Calculated properties

When the (001) surface of niobium platinum silicide (NbPtSi) in Pnma, orthorhombic (thickness t = 14.7 Å) is calculated with r²SCAN, the work function Φ is 4.5 eV.

We ran N12-SX on the (001) surface of FeAsTe in P21/c (11.2 Å film) and found that its work function Φ is 4.5 eV.

When the (100) surface of Mg3Ge2 in P43212 (5.3 Å film) is calculated with r²SCAN (remark: doubtful), the mean density of states in a window of roughly ±0.2 eV centred on E_F is 0.235 states/eV per atom.

We ran HSE06 on the (100) surface of Mg2LaPt2 in I4/mmm (6.1 Å film) (remark: doubtful) and found that its mean density of states in a window of roughly ±0.2 eV centred on E_F is 0.209 states/eV per atom.

We ran r²SCAN on the intermetallic CoNiCu₃Al₅(110) surface in P4mm, tetragonal (thickness t = 8.2 Å) and found that its mean density of states in a window of roughly ±0.2 eV centred on E_F is 0.320 states/eV per atom, its spin polarization P close to the Fermi level is 6.38 % and its maximum atom-resolved spin moment is 1.229 μ_B.

We ran r²SCAN on palladium substituting for rhodium (Pd_Rh) in intermetallic CrRh in P4/mmm, tetragonal (site fraction 1/16) and found that its a is 2.626 angstrom, its length of lattice vector c is 3.666 angstrom, its avg. dopant–NN distance (12 neighbors) is 2.647 angstrom and its relative change in volume per atom is 0.286 %.

We ran MACE-MPA-0 (machine-learned potential) on Sr₄Al₂InPbBi₈ in Pmm2, orthorhombic and found that its ΔH_f is -0.4 eV per atom.

When c-Zr3N4 in I-43d is calculated with WC (remark: doubtful: it includes the strain energy of another functional's geometry), the ΔH_f is -1.7 eV per atom.

When the V₄SiSb₂(101) surface in I4/mcm, tetragonal (thickness t = 10.5 Å) is calculated with r²SCAN+D3(BJ), the mean density of states in a window of roughly ±0.2 eV centred on E_F is 0.816 states/eV per atom.

When Zr4O4TeS3 in I4mm is calculated with r²SCAN+D3(BJ), the mean atomic volume is 17 Å³/atom.

We ran r²SCAN on BaIrO2 in Cmcm and found that its a is 5.688 angstrom, its lattice constant b is 9.409 angstrom, its length of lattice vector c is 5.156 angstrom, its volumetric mass density is 8.704 g/cm3, its mean nearest-neighbour distance is 2.205 angstrom and its average distance d_avg from O to the 2 nearest atoms is 2.029 angstrom.

When a neutral niobium vacancy (V_Nb) in hafnium niobium molybdenum nitride (HfNbMo₂N₄) in P3m1, trigonal (32-site supercell, all Δμ = 0 relative to the elemental phases) is calculated with HSE06 (remark: doubtful: it includes the strain energy of another functional's geometry), the E_form is 1.9 eV.

We ran r²SCAN on monoclinic Cu₂SiS₃ and found that its computed largest energy gap near the Fermi level is 1.614 eV and its computed highest occupied to lowest unoccupied eigenvalue gap is 1.614 eV. In experiments on Cu2SiS3 (Cc), the band gap is 2.56 eV (powder).

We ran PBEsol on the intermetallic NbW(010) surface in Amm2, orthorhombic (thickness t = 9.6 Å) and found that its mean density of states in a window of roughly ±0.2 eV centred on E_F is 1.045 states/eV per atom.

We ran r²SCAN on Cd substituting for Sn in Sr2SnO4 in P42/ncm (1 in 4) and found that its a is 5.815 angstrom, its length of lattice vector c is 12.49 angstrom, its avg. dopant–NN distance (6 neighbors) is 2.148 angstrom and its relative change in volume per atom is 1.407 %.

When a neutral germanium vacancy (V_Ge) (site 2 of 3) in Ti₄Nb₄Si₅Ge₃ in Pm, monoclinic (cell size N_atoms = 32) is calculated with r²SCAN+SOC, the mean density of states in a window of roughly ±0.4 eV centred on E_F is 0.599 states/eV per atom.